Simulation summary

Task: estimate the PBEsol+DMFT at 600 K with a fixed double counting, paramagnetic result for ZrMnSi (space group Pnma, No. 62) (double counting: fixed, kelvin: 600).
Answer: band gap of the paramagnetic state from DMFT 0.0 eV, largest long-time local moment (z component, paramagnetic DMFT) 2.30 Bohr magnetons and highest DMFT-calculated instantaneous local moment along the quantization axis 2.88 Bohr magnetons

Q: What does r2SCAN+rVV10 give for CsPbBSe$_3$ (space group P2$_1$3, No. 198)?
A: The calculated band gap E$_g$ is 2.65 eV.

Q: What does r2SCAN+rVV10 give for Ir$_2$VO$_7$ (space group Cc, No. 9)?
A: The heat of formation is -1.45 eV per atom.

Task: estimate the r2SCAN meta-GGA result for Sc3HfH8 (space group I4/mmm).
Answer: mass density 5.02 g cm⁻³, E$_{compound}$ − E$_{competing}$ phases 0 meV atom⁻¹, crystal binding energy relative to isolated atoms 3.81 eV per atom and N(E$_F$) 0.20 per eV per atom

Task: estimate the r2SCAN meta-GGA result for FeN (space group P4$_2$/mnm, No. 136).
Answer: mean atomic volume 11.6 Å³ per atom
When FeN (F-43m) is measured, the volume is 9.99 Å³/atom (diffraction).

Q: What does r2SCAN meta-GGA give for the (211) Ti$_6$Al$_2$N surface (space group I4/mmm, No. 139)?
A: The surface formation energy is 2.19 J/m2.

Q: What does r2SCAN+U+rVV10 give for VAsO$_4$F (space group P2/c, No. 13)?
A: The mass density is 5.14 g cm⁻³ and the E$_{compound}$ − E$_{competing}$ phases is 91 meV atom⁻¹.

Task: estimate the r2SCAN meta-GGA result for Au6AlSi (space group P-1).
Answer: mass density 14.16 g cm⁻³, E$_{compound}$ − E$_{competing}$ phases 2 meV atom⁻¹, crystal binding energy relative to isolated atoms 3.74 eV per atom and N(E$_F$) 0.24 per eV per atom

Task: estimate the r2SCAN meta-GGA result for ScNb$_2$Pd (space group P4mm, No. 99).
Answer: net magnetic moment μ 0.00 μ_B/atom

Task: estimate the r2SCAN meta-GGA result for Er2Al3N5 (space group Cmc21).
Answer: mass density 6.60 g cm⁻³ and E$_{compound}$ − E$_{competing}$ phases 162 meV atom⁻¹

Task: estimate the PET-OMat, harmonic, on a structure that the potential relaxed and DFT didn't result for TiCu3Au2 (space group I4/mmm).
Answer: minimum optical mode frequency at Γ from a machine-learning force field (MLFF, imaginary modes negative) 40 1/cm, ω$_{max}$(Γ) (MLIP, no LO-TO splitting) 256 1/cm, lowest phonon frequency at cell-doubling wavevectors from a machine-learning potential (negative if imaginary) 6 1/cm, frequency of the most unstable phonon mode with a machine-learned interatomic potential (negative, or 0 if all modes are stable) 0 1/cm, highest phonon frequency from a machine-learned interatomic potential 269 1/cm and average vibrational frequency calculated with a machine-learned force field 141 1/cm

Q: What does r2SCAN meta-GGA give for NiP$_2$Se$_7$ (space group C2, No. 5)?
A: The net magnetic moment μ is 0.00 μ_B/atom.

Q: What does HSE06 hybrid DFT give for Fe3TcO8 (space group C2)?
A: The calculated band gap E$_g$ is 1.28 eV.

Q: What does r2SCAN meta-GGA give for the (111) surface of monoclinic Pb2TiReO6 (space group No. 12)?
A: The surface formation energy is 1.00 J/m2.

Task: estimate the r2SCAN+rVV10 result for ZrO(CO$_3$) (space group Pbca, No. 61).
Answer: mean atomic volume 10.6 Å³ per atom

Task: estimate the r2SCAN meta-GGA result for MoFeSi (space group Ama2, No. 40).
Answer: heat of formation -0.34 eV per atom

Task: estimate the derived from diffusion Monte Carlo on cohesion (with LDA's fixed nodes) and from the RPA on formation and cohesion (on r2SCAN's orbitals) result for AlSi$_2$C$_2$N (space group Cmc2$_1$, No. 36).
Answer: cohesive-energy deficit in the random-phase approximation (RPA) 0.30 eV per atom

Task: estimate the r2SCAN meta-GGA result for the (10-10) hexagonal Mn$_3$Ge surface.
Answer: surface formation energy 1.14 J/m2

Task: estimate the r2SCAN+rVV10 result for RbTlBr$_4$ (space group I4$_1$/a, No. 88).
Answer: G 5 GPa and Young's modulus 12 GPa

Task: estimate the r2SCAN meta-GGA result for WB$_6$ (space group P-1, No. 2).
Answer: mass density 7.03 g cm⁻³, E$_{compound}$ − E$_{competing}$ phases 70 meV atom⁻¹, crystal binding energy relative to isolated atoms 6.55 eV per atom and N(E$_F$) 0.09 per eV per atom

Q: What does r2SCAN meta-GGA give for ZnGa$_2$TiO$_6$ (space group C2, No. 5)?
A: The mean atomic volume is 10.8 Å³ per atom.

Task: estimate the r2SCAN meta-GGA result for Ag4RuO5 (space group P-1).
Answer: mass density 7.51 g cm⁻³, E$_{compound}$ − E$_{competing}$ phases 15 meV atom⁻¹ and crystal binding energy relative to isolated atoms 3.66 eV per atom

Q: What does r2SCAN meta-GGA give for BaY$_2$TiO$_6$ (space group R3, No. 146)?
A: The mean atomic volume is 13.7 Å³ per atom.

Task: estimate the HSE06 hybrid DFT result for ScSiO2N (space group Pna21).
Answer: calculated min. direct gap 5.33 eV